Computed values

When unstrained LiO (P63/mmc) is measured, the volume is 8.47 Å³/atom (diffraction). According to r²SCAN, hexagonal LiO (space group P63/mmc) (-0.8% biaxial strain in the (0001) plane) has an average volume per atom of 8 Å^3/atom.
According to HSE06, NiTa3W2 (space group #123) has an average volume per atom of 16 Å^3/atom.
According to PBEsol, Ra2BaSr3Se6 (space group Cm) (remark: doubtful: it relaxed to a cell whose proportions differ from the given one's by over 8%) has an average volume per atom of 33 Å^3/atom.
According to r²SCAN, Hg2Mg3Te6Zn (space group #156) has an average volume per atom of 33 Å^3/atom.
According to SevenNet-0 (machine-learned potential), CaPd2Pt2Ag (space group Imm2) has an average volume per atom of 18 Å^3/atom.
According to r2SCAN-L, TaHfCN (space group R3m) has an average volume per atom of 11 Å^3/atom.
According to PBEsol, CuHf4Pt (space group #123) has an average volume per atom of 19 Å^3/atom.
At the r2SCAN+D3(BJ) level, Ga2MgSrZn (space group #119) (pressurized to 2 GPa) shows an average volume per atom of 21 Å^3/atom.
Experiment gives AgBaBi (P63/mmc) a volume of 32.17 Å³/atom (293 K, diffraction). According to PBEsol, AgBaBi (space group #194) has an average volume per atom of 32 Å^3/atom.
In experiments on B2V3 (P4/mbm), the volume is 10.02 Å³/atom (diffraction). According to SOGGA, B2V3 (space group #127) has an average volume per atom of 10 Å^3/atom.
According to PET-OMat-S (machine-learned potential), CoGa5Zr (space group #123) has an average volume per atom of 16 Å^3/atom.
According to vdW-DF3-opt2, CH4 (space group #217) (pressurized to 1 GPa) (remark: doubtful: the pseudopotential, basis or grid may have caused an error) has an average volume per atom of 8 Å^3/atom.